First-principles data

WSSe (space group P-3m1) by DFT (LDA) -> V/N 18 Å3/atom
CuNbO3 (space group R3c) by SevenNet-l3i5 (machine-learned potential) -> V/N 12 Å3/atom; vs experiment: CuNbO3 (C2/m): volume = 13.54 Å³/atom (diffraction)
CoNi4Si10 (space group I4/m, tetragonal) by DFT (PBEsol) -> V/N 13 Å3/atom
Ti8C5 (space group R-3m, rhombohedral), uniaxially strained by -1.5% along [0001] by GFN1-xTB (tight binding) -> V/N 12 Å3/atom
MgZnO2 (space group Cmmm, orthorhombic) by PET-OMAD-S (machine-learned potential) -> V/N 12 Å3/atom
TaNbMo2 (space group P2/m, monoclinic), uniaxially strained by +1.2% along [100] by DFT (PBEsol) -> V/N 16 Å3/atom
Hf2TiSe6 (space group P-3m1, trigonal), (11-20) plane strained biaxially by +0.8% by PBE+D3(BJ) -> V/N 23 Å3/atom
KScPb2O6 (space group Amm2, orthorhombic) by DFT (PBEsol) -> V/N 15 Å3/atom
Ti2Co3Al3 (space group P-4m2, tetragonal), (001) plane strained biaxially by +0.75% by EAM (force field) (remark: doubtful: it relaxed to a cell whose proportions differ from the given one's by over 8%) -> V/N 15 Å3/atom
Cd4TeSeS2 (space group Cm, monoclinic) by SevenNet-l3i5 (machine-learned potential) -> V/N 29 Å3/atom
Si2GeN4 (space group P2_1/m, monoclinic), (100) plane strained biaxially by +2.4% by PET-OMat-S (machine-learned potential) -> V/N 12 Å3/atom
NiAs-type molybdenum mononitride (space group P6_3/mmc, hexagonal), uniaxially strained by +1.5% along [0001] by DFT (PBE) -> V/N 10 Å3/atom; vs experiment: unstrained MoN (P63mc): volume = 10.01 Å³/atom (diffraction)